DFT results

Formula	Symmetry	Case	Functional	Remark	Highest optical phonon frequency at Γ [cm^-1]	experiment
magnesium metasilicate ilmenite	-	strained +4.5% in shear between [11-20] and [0001]	MACE-MPA-0 (machine-learned potential)	without LO-TO splitting	774	unstrained MgSiO3 (R-3): highest zone-centre phonon 802 cm⁻¹ (powder, 293 K, Raman spectroscopy)
Nb2Se5	C2/c	-	DFT (PBEsol)	without LO-TO splitting	270	-
Be2SSe	I-42d	at 16 GPa	DFT (PBEsol)	without LO-TO splitting	732	-
Li2BaSrSb2	P-3m1	-	HSE06 hybrid DFT	without LO-TO splitting	347	-
CuIn2SnBi	P3m1	-	HSE06 hybrid DFT	without LO-TO splitting	154	-
Sc3Ru2Cu	Cmmm	-	PET-OMat-S (machine-learned potential)	without LO-TO splitting	248	-
dehydroxylated pyrophyllite (Al2Si4O11)	-	biaxially strained by +2.25% in the (001) plane	SevenNet-0+D3(BJ) (machine-learned potential)	without LO-TO splitting	1049	-
Bi2OTe2	Cmc2_1	-	DFT (PBEsol)	without LO-TO splitting	443	-
ScAuTe2	R-3m	-	SevenNet-0 (machine-learned potential)	without LO-TO splitting	198	-
HfMoS3Te	P3m1	at the lattice parameters of TiMoS3Te	rVV10	without LO-TO splitting	384	-
PbGa2Te4	Cccm	-	r2SCAN meta-GGA	without LO-TO splitting	233	-
LaNiGe2	R-3m	-	DFT (PBEsol)	without LO-TO splitting	232	-
GeInSbSe	P3m1	-	r2SCAN+D3(BJ)	without LO-TO splitting	263	-
Ba3Lu4O9	R3	biaxially strained by -1.2% in the (10-10) plane	r2SCAN meta-GGA	without LO-TO splitting	700	-
Ge3Si	P-6m2	-	r2SCAN meta-GGA	without LO-TO splitting	460	-
Au5Sn	R32	-	CHGNet 0.3.0 (machine-learned potential)	without LO-TO splitting	59	-
niobium digermanide (NbGe2)	I4/mmm	-	DFT-LDA	without LO-TO splitting	222	-
InAl2PAs2	Immm	-	DFT (PBEsol)	without LO-TO splitting	282	-
CuPN2	I-42d	-	DFT (PBEsol)	without LO-TO splitting	976	-
HfTiSi2O8	C222	-1.5% strain applied along the [010] axis	DFT (PBEsol)	without LO-TO splitting	891	-
anti-Ruddlesden–Popper Ca4Bi2O	-	-	r2SCAN meta-GGA	without LO-TO splitting	316	-
InB4NP4	R3m	-	PET-MAD-S 1.6 (machine-learned potential)	without LO-TO splitting	918	-
Rb2CuF5	P4/mmm	-	SevenNet-l3i5 (machine-learned potential)	not the ground state; without LO-TO splitting	470	-
indium oxide (In2O3)	C2/m	-	r2SCAN meta-GGA	without LO-TO splitting	646	In2O3 (Ia-3): highest zone-centre phonon 636 cm⁻¹ (at 10 K, by Raman spectroscopy, on a single crystal)